Calculated properties

1. Sn2GeSi (R3m), (11-20) surface, 4.3 Å film, hydrogen-capped: PBE calculated E_gap 1.7 eV
2. CdZn2Se3 (P3m1), (11-20) surface, 4.0 Å film: HSE06@PBE calculated E_gap 3.2 eV
3. Li2HCl(11-20) (R-3m), 5.0-Å-thick slab: HSE06@PBE calculated E_gap 4.3 eV
4. AlMn2Sb(100) (P2_1), 4.9-Å-thick slab: PBE calculated E_gap 0.0 eV
5. orthorhombic InLiSe2(010), 12.8-Å-thick slab: PBE0@PBE calculated E_gap 3.3 eV [expt.: bulk InLiSe2 (Pna21): band gap = 2.83 eV (298 K)]
6. CaSrGe (Pnma): HSE06 calculated E_gap 0.8 eV
7. Mo2CSi (Pmn2_1): r2SCAN calculated E_gap 0.0 eV
8. Ga3AlN4 (C2/m): PBEsol calculated E_gap 0.9 eV [expt.: Al0.25Ga0.75N (alloy): optical gap = 4.2 eV (film, nanostructure, 10 K, approximate absorption edge, waveguide layer in GaN quantum dot heterostructure, photoluminescence excitation)]
9. MgZnSSe (I212121): PBEsol0 calculated E_gap 3.9 eV
10. CsRb7O4 (P-43m): HSE06@PBE calculated E_gap 2.9 eV
11. VSSe (P6_3mc): PW91 calculated E_gap 0.0 eV
12. MoWS4 (Cm), nanosheet, 2L: PBE calculated E_gap 1.2 eV [expt.: MoWS4 (alloy, P63/mmc): optical gap = 1.87 eV (1 layer, reflectance contrast at room temperature)]
13. RbCsH2(11-20) (R-3m), 4.4-Å-thick slab: WC calculated E_gap 2.4 eV
14. PtNiGeSi (Pmc21), (010) surface, 11.8 Å film: PW91 calculated E_gap 0.0 eV
15. ZnMgO2(11-20) (P3m1), 8.2-Å-thick slab: HSE06@PBE calculated E_gap 3.8 eV [expt.: ZnMgO2 (alloy, P63mc): band gap = 4.5 eV (film)]
16. L12 Fe3Ge(111), 6.2-Å-thick slab: revPBE calculated E_gap 0.0 eV